IrPt2B2 in P63/mmc, hexagonal | LDA | magnetic moment: 0.0 μB/atom
antiperovskite Sr3PbO | PBE | volume: 28 Å³/atom [experiment: volume 27.32 Å³/atom (diffraction)]
TeSeO4 in Ima2, orthorhombic | r²SCAN | density: 4.76 g/cm³ | energy above competing phases: -11 meV/atom | cohesive energy: 3.59 eV/atom [experiment: TeSeO4 (Cc): density 4.927 g/cm³ (X-ray diffraction)]
U2Ni3Si in P63/mmc, hexagonal | r²SCAN | volume: 15 Å³/atom
GeH4 in C2/c, monoclinic | r²SCAN+rVV10 | formation energy: 0.2 eV/atom
Ir2MnGe in I4/mmm, tetragonal | r²SCAN | volume: 14 Å³/atom
CsCuSe4 in P21, monoclinic | r²SCAN | theoretical least direct gap: 1.39 eV
Th3PaO8 in I4/mmm, tetragonal | r²SCAN | density: 10.09 g/cm³ | energy above competing phases: 10 meV/atom | cohesive energy: 8.00 eV/atom